First-principles data

DFT (PBEsol) run on CrNiAuPd (Pmmm, #47) finished: V/N = 13.8 Å^3/atom
PBEsol+U run on CaZrO3 (R-3, #148) finished: V/N = 13.5 Å^3/atom; vs observed: CaZrO3 (Pm-3m): volume 12.99 Å³/atom (diffraction)
DFT (r2SCAN) run on GeTiO4 (Cc, #9) (remark: doubtful) finished: V/N = 20.6 Å^3/atom
r²SCAN+D3(BJ)-ATM run on Sc6CuAuIn4 (I4/mmm, #139), +3% (001) biaxial strain finished: V/N = 21.0 Å^3/atom
DFT (PBEsol) run on NH4At (Imm2, #44), +1% (001) biaxial strain finished: V/N = 17.1 Å^3/atom
HSE03 run on YTiN2 (R-3m, #166) finished: V/N = 11.6 Å^3/atom
HISS run on AlRhPdZn (Imm2, #44) finished: V/N = 13.5 Å^3/atom
revTPSS run on GaO (Immm, #71) finished: V/N = 13.6 Å^3/atom
r²SCAN-L run on Rh5Ni (P4/mmm), +1% uniaxial strain along [001] finished: V/N = 13.6 Å^3/atom
DFT (r2SCAN) run on BaCaPI (R3m, #160) finished: V/N = 35.0 Å^3/atom
PET-OMAD-S+D3(BJ) (machine-learned potential) run on InPSTe3 (P1, #1) finished: V/N = 28.1 Å^3/atom
PET-OMat-S (machine-learned potential) run on Zr3Co6AlIn2 (Immm) finished: V/N = 15.0 Å^3/atom
MS1 run on LiMgN (F-43m) finished: V/N = 10.1 Å^3/atom
DFT (PBEsol) run on chalcopyrite CuGaTe2 (I-42d, #122) finished: V/N = 26.8 Å^3/atom
DFT (r2SCAN) run on ScInZr2O4 (Cmmm) finished: V/N = 13.2 Å^3/atom
HISS run on ScGe (Cmcm, #63) finished: V/N = 18.8 Å^3/atom